| Formula | Space group | Method | V/N [Å3/atom] | lab value |
|---|---|---|---|---|
| trigonal InZrS₂ | P3̄m1 | r2SCAN meta-GGA | 23.3 | - |
| CdZn4S5 | P3m1 | r2SCAN meta-GGA | 20.7 | - |
| tetragonal LiBi₂ | I4/mmm | r2SCAN+rVV10 | 25.8 | - |
| hexagonal YbCdPb | P6̄2m | r2SCAN meta-GGA | 27.1 | - |
| alpha-CaAlF5 | C2/c | r2SCAN meta-GGA | 13.1 | volume = 13.09 Å³/atom (diffraction) |
| rhombohedral Li₅(O₂)F₃ | R3m | r2SCAN meta-GGA | 8.2 | - |
| rhombohedral CaB₂O₂S₂ | R3̄ | r2SCAN meta-GGA | 17.4 | - |
| tetragonal LiAlW₂O₈ | P4̄m2 | r2SCAN meta-GGA | 12.6 | - |
| monoclinic SrGa₂GeO₆ | C2/m | HSE06 hybrid DFT | 13.0 | - |
| tetragonal BaHF | P4/nmm | r2SCAN+rVV10 | 17.2 | - |
| tetragonal Sr₂NiN₂ | I4/mmm | r2SCAN meta-GGA | 18.1 | - |
| tetragonal CaYTe₂ | P4/mmm | r2SCAN+rVV10 | 30.0 | - |
| monoclinic LiSr₂CuN₂ | C2/m | r2SCAN+rVV10 | 19.2 | - |
| NaPb2 | P6/mmm | r2SCAN meta-GGA | 29.9 | - |
| cubic LaRhBi | F4̄3m | DFT (PBE) | 27.3 | - |
| tetragonal KSrHg₂ | P4/mmm | r2SCAN meta-GGA | 34.0 | - |